Simulation summary

orthorhombic potassium manganese tin fluoride (KMnSnF7) (space group Cmcm, orthorhombic) was studied in PBE+U, where its net magnetic moment equals 0.00 μB per atom.

rock salt NaCl (space group Fm-3m, cubic) (P = 4 GPa) was studied in DFT-PBE, where its volume equals 20.2 Å³ per atom. In the lab, NaCl (Fm-3m) at ambient pressure shows a volume of 21.99 Å³/atom (293 K, diffraction).

Within r2SCAN+rVV10, orthorhombic Mo2Se3Te (space group Imm2, orthorhombic) (+3% biaxial strain in (010), no Poisson relaxation) is found to have a calculated smallest direct gap of 0.684 eV. Measurements on Mo2Se3Te (alloy, P63/mmc) find an optical gap of 1.42 eV (1 layer, photoluminescence peak).

rhombohedral intermetallic CoFe (space group R-3m, rhombohedral) was studied in DFT-PBE, where its density of states within about 0.4 eV of the Fermi level equals 1.293 states/eV per atom, its spin polarisation near the Fermi level equals -19.19 % and its largest spin moment on one atom equals 2.308 μB. Experiment gives Fe0.5Co0.5 (alloy) an ordered moment of 2.9 μB (for Fe, neutron diffraction).

tetragonal MnSn2 (manganese distannide) (space group I4/mcm, tetragonal) was studied in DFT-PBE, where its volume equals 19.7 Å³ per atom. When it is measured, the volume is 19.94 Å³/atom (157 K, diffraction).

Within HSE06@PBE, monoclinic Cd2Zn8S8TeSe (space group Pm, monoclinic) (uniaxially strained by -0.75% along [100]) is found to have a calculated smallest direct gap of 1.593 eV.

Within DFT-PBE, TaInO2 (space group P-6m2) is found to have a formation energy of -1.84 eV per atom.

Within DFT-PBE, TiV2NbO8 (space group C2/m) (+1% biaxial strain in the (010) plane) is found to have a longest distance from V to its first shell of neighbours of 2.031 Å and a strain normal to the (010) plane of -0.592 %.

monoclinic hafnium(IV) oxide (space group P2_1/c, monoclinic) (under biaxial strain of +3% in the (001) plane) was studied in DFT-PBEsol, where its longest distance from Hf to its first shell of neighbours equals 2.279 Å and its strain normal to the (001) plane equals -2.444 %.

orthorhombic Mg3NiSi2O8 (space group Pmc2_1, orthorhombic) was studied in DFT-r2SCAN, where its largest spin moment on one atom equals 1.712 μB.

W3GeSi5 (space group Fmm2) (-1% uniaxial strain along [001]) was studied in DFT-PBE (remark: doubtful), where its density of states within about 0.2 eV of the Fermi level equals 0.097 states/eV per atom.

Within DFT-r2SCAN, monoclinic magnesium cadmium zinc oxide (Mg2CdZnO4) (space group C2/m, monoclinic) (under biaxial strain of -2% in the (100) plane) is found to have an energy relative to the unstrained cell of 8.611 meV/atom and a mean in-plane stress, positive in tension of -6.756 GPa.